First-principles data

| Compound | Symmetry | System | Functional | Remark | Result | experiment |
|---|---|---|---|---|---|---|
| SnBeS2 | Cm | - | PBE+D3(BJ) | - | m_e* 0.48 mₑ | - |
| Sn2Si4C5Ge | Cm | - | r2SCAN+rVV10 | - | calculated lowest direct band-gap energy E_dir 0.238 eV | - |
| MnFeNi6 | P4/mmm | - | PBEsol | - | cell volume per atom 10.7 Å3/atom | - |
| Sc2GaN3 | P-3m1 | - | PBEsol | - | density 5.267 g/cm3; mean nearest-neighbor separation 2.185 angstrom; lattice parameter a 3.128 angstrom; lattice parameter c 7.503 angstrom; mean bond length between the Ga site and its 6 nearest neighbours 2.157 angstrom | - |
| Al3As2Sb | P3m1 | -1.5% uniaxial strain along [1-100] | SevenNet-l3i5 (machine-learned potential) | - | energy relative to the unstrained structure 1.303 meV atom⁻¹; uniaxial normal stress (compression negative) -1.076 GPa | - |
| gallium aluminum arsenide GaAl4As5 | Cm, no. 8 | - | HSE06@PBE | - | calculated electronic band gap 2.08 eV | - |
| perovskite potassium cobalt fluoride | Pm-3m, no. 221 | - | PW91 | not the ground state; doubtful | electronic DOS in a window of about ±0.4 eV centered on the Fermi energy 0.770 states/eV per atom | - |
| Hf2CN | R-3m, no. 166 | +2% biaxial strain parallel to (11-20) | revTPSS | - | electronic DOS in a window of about ±0.2 eV centered on the Fermi energy 0.231 states/eV per atom; ⟨v_F⟩ 8.830 10⁵ m/s | - |
| Ba2ZrNbO6 | P4/mmm | - | SevenNet-0 (machine-learned potential) | without LO-TO splitting | highest Γ-point phonon frequency 594 cm^-1 | - |
| bismuth chromium iridium oxide Bi2CrIrO6 | P4mm, no. 99 | at the lattice parameters of Bi2CrCoO6 | PBEsol | - | mean nearest-neighbor separation 2.014 angstrom; mean bond length between the Ir site and its 6 nearest neighbours 1.965 angstrom | - |
| intermetallic Mn2CoPd | P4/mmm, no. 123 | - | PBE | - | lowest Γ-point phonon frequency excluding acoustic modes (imaginary reported as negative) 149.9 cm^-1 | - |
| CdAlS2Cl | P2/m | - | r2SCAN | doubtful: it includes the strain energy of another functional's geometry | E_form -0.94 eV per atom | - |
| AuHO | Aem2, no. 39 | -0.8% biaxial strain parallel to (100) | CHGNet 0.3.0+D3(BJ) (machine-learned potential) | - | cell volume per atom 12.2 Å3/atom | - |
| Cu3Sn | Pmmn | -0.8% biaxial strain in the (001) plane | PBE | - | lattice parameter a 4.311 angstrom; unit cell dimension b 5.454 angstrom; lattice parameter c 4.962 angstrom; density 8.807 g/cm3; mean nearest-neighbor separation 2.646 angstrom; minimum first-shell distance around Cu 2.617 angstrom | Cu3Sn (Pmmn): a = 4.32, b = 5.49, c = 4.74 Å (diffraction, on the paper's own axes); unstrained Cu3Sn (orthorhombic Cu3Ti type, Pmmn): density = 8.9 g/cm³ |
| Bi3Sb3Se4S2 | P3m1, no. 156 | - | PBEsol+D3(BJ) | - | electronic DOS in a window of about ±0.4 eV centered on the Fermi energy 0.152 states/eV per atom | - |
| hafnium tungsten oxide HfWO5 | I4mm, no. 107 | - | PBE | doubtful | directionally averaged hole effective mass (harmonic mean) 1.628 mₑ | - |
| intermetallic CaBi2Pb | P4/mmm, no. 123 | uniaxial strain ε = +1% along [100] | SevenNet-l3i5 (machine-learned potential) | - | energy relative to the unstrained structure 0.067 meV atom⁻¹; uniaxial normal stress (compression negative) 0.070 GPa | - |
| germanium-I | - | - | PBE | - | bulk modulus B 60 GPa | bulk modulus = 77 GPa (diamond structure, single crystal) |
| bismuth aluminum sulfide BiAlS3 | R3c, no. 161 | external pressure of 0.5 GPa | PET-OMat-S (machine-learned potential) | - | cell volume per atom 21.7 Å3/atom | - |
| tantalum niobium oxide TaNbO5 | Pm, no. 6 | +1.6% biaxial strain parallel to (001) | HSE06 | - | calculated electronic band gap 2.86 eV | - |
| VFeSb | F-43m | - | LDA | - | Voigt–Reuss–Hill shear modulus 76.11 GPa; Young's modulus (Voigt–Reuss–Hill average) 203.2 GPa; elastic constant C11 345.9 GPa; elastic constant C12 134.9 GPa; elastic constant C44 61.03 GPa | - |
| titanium ruthenium oxide TiRuO4 | P21/c, no. 14 | +3% biaxial strain parallel to (010) | PBE | - | electronic DOS in a window of about ±0.4 eV centered on the Fermi energy 0.656 states/eV per atom; spin polarisation of the electronic states near the Fermi level -16.20 %; maximum local spin moment 0.273 μ_B; energy relative to the unstrained structure 20.36 meV atom⁻¹; avg. in-plane stress (+ = tension) 10.72 GPa | - |
| scandium nickel vanadium oxide ScNi2VO6 | P21/m, no. 11 | - | PBE+U | - | cell volume per atom 10.4 Å3/atom | - |
| KHF2 | I4/mcm | +1.5% uniaxial strain along [100] | LDA | - | lattice parameter c 6.481 angstrom; density 2.659 g/cm3; mean nearest-neighbor separation 1.519 angstrom; minimum first-shell distance around F 1.144 angstrom; longest F bond length in the first coordination shell 1.144 angstrom; mean strain normal to the load axis -0.490 % | unstrained KHF2 (I4/mcm): density = 2.37 g/cm³; unstrained KHF2 (tetragonal, I4/mcm): a = 5.67, c = 6.81 Å |